{"formula": "YbAl2Ge2", "case": "(0001) surface slab, ≈14-Å-thick layer", "xc": "r²SCAN", "remark": "4f levels left out", "valence band maximum below the vacuum level [eV]": 4.3}
{"formula": "tetragonal lanthanum disilicate", "sg": "P4_32_12", "xc": "r2SCAN+D3(BJ)-ATM", "remark": "doubtful", "orientationally averaged effective hole mass (harmonic average) [m_0]": 2.282}
{"formula": "Ti5InGa2", "sg": "I4/mcm", "case": "neutral In-on-Ti antisite (14-fold site), 32-atom cell", "xc": "HSE06", "D(E) averaged from about 0.4 eV below to about 0.4 eV above E_F [states/eV per atom]": 0.760}
{"formula": "Mg3CdS2Se2", "sg": "Cmm2", "case": "neutral Se-on-S antisite, 32-atom cell", "xc": "sX-LDA", "theoretical largest spacing between adjacent energy levels near the Fermi level [eV]": 2.723, "theoretical occupied-unoccupied gap [eV]": 2.723}
{"formula": "tetragonal SrCu2O2", "sg": "I4_1/amd", "xc": "r²SCAN", "unit cell dimension a [Å]": 5.457, "cell parameter along the c axis [Å]": 9.843, "observed": "a = 5.48, c = 9.82 Å"}
{"formula": "tetragonal Rh2ZnGe", "sg": "P4/mmm", "case": "Co dopant on a Rh site (Co_Rh), 1 in every 16 substituted", "xc": "HSE06", "ΔE_sub [eV]": 1.9}
{"formula": "monoclinic CuInW2O8", "sg": "P2", "case": "neutral W self-interstitial (W_i), supercell size: 24 atoms", "xc": "r2SCAN+rVV10", "net spin magnetic moment per cell [μ_B]": 2}
{"formula": "TiNb2", "sg": "I4/mmm", "case": "(100) surface, 11.4 Å film", "xc": "optB88-vdW", "remark": "doubtful: it includes the strain energy of another functional's geometry", "γ_surf [J m-2]": 2.2}